| compound | space group | case | functional | remark | volume per atom [Å^3/atom] | expt. |
|---|---|---|---|---|---|---|
| ordered In0.5Al0.5P | P-4m2, No. 115 | (001)-plane biaxial strain: +0.8% | r²SCAN | - | 23.1 | - |
| Mo1 N3 Ta1 W1 | P3m1, No. 156 | (0001)-plane biaxial strain: +1% | GGA-PBE | - | 10.7 | - |
| ordered Mg0.5Zn0.5O | P-4m2, No. 115 | (100)-plane biaxial strain: -1.2% | LDA | - | 11.5 | - |
| ordered Cs0.5Rb0.5Cl0.75Br0.25 | P4mm, No. 99 | (100)-plane biaxial strain: +1.6% | PBE+D4 | - | 36.0 | - |
| H5 Ti4 | P-42m, No. 111 | - | GGA-PBEsol | - | 8.8 | - |
| cubic perovskite barium ruthenium trioxide | Pm-3m, No. 221 | - | r²SCAN | doubtful | 13.0 | BaRuO3 (R-3m): volume 13.78 Å³/atom (diffraction) |
| Al6 As1 P4 Sb1 | Cm, No. 8 | - | GFN1-xTB (tight binding) | - | 21.8 | - |
| La1 Y1 | P-6m2, No. 187 | at a pressure of 4 GPa | GGA-PBEsol | - | 30.0 | - |
| C5 Ti4 W1 | R-3m, No. 166 | (0001)-plane biaxial strain: +1.6% | MACE-MPA-0 (machine-learned potential) | - | 10.4 | - |
| Co1 Fe2 Pt1 | P4mm, No. 99 | - | GGA-PBEsol | - | 12.2 | - |
| GeCSi2O8 | C2 | - | revPBE | - | 12.9 | - |
| ordered Hf0.5Zr0.5N | C2/m, No. 12 | (010)-plane biaxial strain: +2.4% | MACE-MPA-0 (machine-learned potential) | - | 12.3 | - |